Calculated properties

monoclinic Ni8GeAs2 (C2/m) by r2SCAN meta-GGA => mean atoms-in-molecules (AIM) basin volume for Ni 10.8 Å^3, mean atoms-in-molecules (AIM) basin volume for Ge 13.0 Å^3, mean atoms-in-molecules (AIM) basin volume for As 14.0 Å^3
inverse spinel magnesium ferrite (P4122) by HSE06 hybrid DFT => theoretical electronic band gap 3.38 eV
orthorhombic La5As4Se (Immm) by r2SCAN+rVV10 => shortest La–As distance 3.02 Å, shortest La–Se distance 3.08 Å
monoclinic ZrYTe4 (P2/m) by r2SCAN+rVV10 => elastic constant C44 21.5 GPa, elastic constant C55 7.8 GPa, elastic constant C66 8.0 GPa, elastic constant C15 -0.5 GPa, elastic constant C25 -3.4 GPa, elastic constant C35 2.5 GPa
SrPaO2N (I4/mcm) by r2SCAN meta-GGA => r2SCAN gap without SOC 2.08 eV
C10H6Cl6HgN2 (P-4b2) by r2SCAN+rVV10 => shear modulus 3.5 GPa, Young's modulus E 9.7 GPa, Poisson ratio (ν) 0.39, calculated density 2.55 g/cm³, incompressibility K 14.1 GPa, universal elastic anisotropy (AU) 5.4
orthorhombic palladium diselenide (Pnnm) by r2SCAN meta-GGA => theoretical electronic band gap 0.00 eV [experiment: PdSe2 (layered pentagonal, Pbca): band gap 0.5 eV (optical transmission and reflection)]
hexagonal GaInPd2 (P63/mmc) by r2SCAN meta-GGA => imaginary part of the interband dielectric function at 3 eV 14, imaginary part of the interband dielectric function at 5 eV 6.1
hexagonal Ga6Zn6Mg (P6/mmm) by r2SCAN meta-GGA => unscreened intraband plasma energy 7.14 eV, minimum Drude plasma frequency over polarization directions 7.00 eV, lowest-energy plasmon 13.35 eV, quasi-static Q_LSPR (−ε1/ε2) at 633 nm 1.6, total solar absorptance of an opaque surface 14 %, visible light transmission (VLT) through a 10 nm film 9 %
rhombohedral Pb2Ba3Cl10 (R-3m) by r2SCAN+SOC => spin-splitting energy ΔE (VB) 0.00 meV, coefficient α of the SOC-induced valence-band spin splitting 0.00 eV Å, conduction band spin-splitting energy 0.00 meV, spin-splitting strength α in the conduction band 0.00 eV Å
cubic Bi2Pd6P (Fm-3m) by r2SCAN meta-GGA => shortest Pd–P distance 2.28 Å, shortest Pd–Bi distance 3.05 Å
monoclinic U2AgTl3S6 (C2/m) by HSE06 hybrid DFT => theoretical electronic band gap 2.14 eV
tetragonal BaB2C2 (P4/mbm) by r2SCAN meta-GGA => elastic constant C11 309 GPa, elastic constant C12 178 GPa, elastic constant C13 24.4 GPa, elastic constant C33 177 GPa, elastic constant C44 54.4 GPa, elastic constant C66 176 GPa
tetragonal AuCuLa6 (I4/mmm) by r2SCAN meta-GGA => La 5d orbital occupancy per atom 2.3, La 5d-band center vs. EF (occupied states) -1.12 eV, La 4f orbital occupancy per atom 0.1, La 4f-band center vs. EF (occupied states) -0.87 eV, Cu 3d orbital occupancy per atom 9.7, Cu 3d-band center vs. EF (occupied states) -2.87 eV
orthorhombic Cu2MgCa6 (Immm) by r2SCAN meta-GGA => formation energy from the elements -0.05 eV/atom
La2PtCu4Ge3 (P-4m2) by r2SCAN meta-GGA => bulk resistivity times mean free path along the axis where the product is largest 25.1 ×10⁻¹⁶ Ω m²